{"formula": "barium copper oxide (Ba2CuO3)", "sg": "Immm, no. 71", "case": "Nb(Cu), 1 in every 5 substituted", "xc": "DFT (PBEsol)", "substitution energy E_sub [eV]": -3.2}
{"formula": "Na2TiF6 (sodium hexafluorotitanate)", "sg": "P-31m, no. 162", "xc": "SevenNet-0 (machine-learned potential)", "c44 [GPa]": 26.86, "highest Γ-point phonon frequency of the simulation cell [cm^-1]": 572.3, "Voigt-Reuss-Hill Poisson ratio ν_VRH": 0.280, "polycrystalline longitudinal elastic wave velocity vl [km/s]": 4.882, "shear sound speed (polycrystalline) [km/s]": 2.700, "Debye temperature (elastic) [K]": 376.4}
{"formula": "GaO", "sg": "Imm2", "xc": "DFT (r2SCAN)", "mean atomic volume [Å³ per atom]": 15}
{"formula": "Mo2TiS5Se", "case": "Br(S) (site 1 of 5) in a sheet, 1 in every 15 substituted", "xc": "hybrid DFT (HSE06)", "calculated max. energy gap near EF [eV]": 0.712, "calculated energy gap between occupied and unoccupied states [eV]": 0.000}
{"formula": "La-Ni-Ga compound LaNi2Ga", "sg": "P63/mmc, no. 194", "case": "(10-10) surface, film 7.2 angstroms in thickness", "xc": "HSEsol", "calculated band gap [eV]": 0.0}
{"formula": "delafossite copper gallium oxide", "sg": "R-3m, no. 166", "case": "Te(Cu), 14.3% Te substitution", "xc": "mBJ", "net spin magnetization integrated over the cell [Bohr magnetons]": 1, "maximum atom-resolved spin moment [Bohr magnetons]": 0.168}
{"formula": "α-titanium", "xc": "BLYP", "density of states within about 0.4 eV of the Fermi energy [states/eV per atom]": 1.431}
{"formula": "rubidium hafnium telluride (Rb4HfTe4)", "sg": "I-42m, no. 121", "xc": "r2SCAN+SOC", "remark": "doubtful: it includes the strain energy of another functional's geometry", "E_form [eV atom⁻¹]": -1.2}
{"formula": "zirconium selenide (Zr2Se)", "sg": "P63/mmc, no. 194", "case": "S(Se), 1 in every 8 substituted", "xc": "HSE12s", "density of states within about 0.4 eV of the Fermi energy [states/eV per atom]": 0.473}
{"formula": "Sc-Ru-Cu-Ga compound Sc4RuCu2Ga", "sg": "R-3m, no. 166", "xc": "TM", "density of states within about 0.4 eV of the Fermi energy [states/eV per atom]": 0.602}
{"formula": "Y2CI2", "sg": "P-3m1, no. 164", "case": "2D slab, 1-layer", "xc": "r2SCAN+D3(BJ)", "energy of cleavage [J m⁻²]": 0.3}
{"formula": "scandium indium sulfide (Sc2In2S)", "sg": "R-3m, no. 166", "xc": "PET-MAD-S 1.6 (machine-learned potential)", "mean atomic volume [Å³ per atom]": 22}
{"formula": "platinum nickel fluoride (PtNiF2)", "sg": "R-3m, no. 166", "case": "(11-20) surface, film 8.4 angstroms in thickness", "xc": "HSE12", "calculated band gap [eV]": 0.0}
{"formula": "InTeS", "sg": "Cmcm", "case": "(001) surface, 14.2 Å film", "xc": "DFT-LDA", "density of states within about 0.2 eV of the Fermi energy [states/eV per atom]": 0.290}
{"formula": "InSb5Se4Te5", "sg": "Cm, no. 8", "case": "2D slab, 1-layer", "xc": "HSE06+D3", "energy of cleavage [J m⁻²]": 0.2}
{"formula": "ScCoCuSn", "sg": "F-43m", "xc": "DFT (r2SCAN)", "density of states within about 0.4 eV of the Fermi energy [states/eV per atom]": 0.704}
{"formula": "tantalum tungsten boride (Ta3W3B4)", "sg": "C2, no. 5", "xc": "SOGGA11", "density of states within about 0.4 eV of the Fermi energy [states/eV per atom]": 0.319}
{"formula": "TeS2 (tellurium disulfide)", "sg": "C2, no. 5", "case": "2D slab, 1-layer", "xc": "r2SCAN+D4", "conduction band minimum below the vacuum level [eV]": 3.8}
{"formula": "Mg-Au-In-Hg compound Mg4Au6InHg", "sg": "P2/m, no. 10", "xc": "hybrid DFT (HSE06)", "mean atomic volume [Å³ per atom]": 18}
{"formula": "Pd-In compound PdIn", "sg": "P6/mmm, no. 191", "case": "Cd(In) (site 2 of 2), 1 in every 18 substituted", "xc": "DFT (PBEsol)", "density of states within about 0.4 eV of the Fermi energy [states/eV per atom]": 0.385}
{"formula": "Ta-V-Au compound Ta3V8Au", "sg": "P3m1, no. 156", "xc": "DFT (PBEsol)", "bulk modulus [GPa]": 205}
{"formula": "Co-In compound CoIn8", "sg": "P31m, no. 157", "case": "Vac(In)^{0} (next to 2 Co and 8 In), 27-atom simulation cell, In-rich chemical potentials", "xc": "r2SCAN+rVV10", "E_form [eV]": 1.0}
{"formula": "CoAg2Ba2O2Se2", "sg": "I4/mmm, no. 139", "xc": "DFT (r2SCAN)", "mean atomic volume [Å³ per atom]": 20, "experiment": "volume = 19.85 Å³/atom (298 K, diffraction)"}
{"formula": "V-Rh compound V15Rh", "sg": "Pm-3m, no. 221", "case": "Va(V)^{0} (site 1 of 4), 32-atom simulation cell, Rh-rich chemical potentials", "xc": "DFT (PBEsol)", "E_form [eV]": 2.8}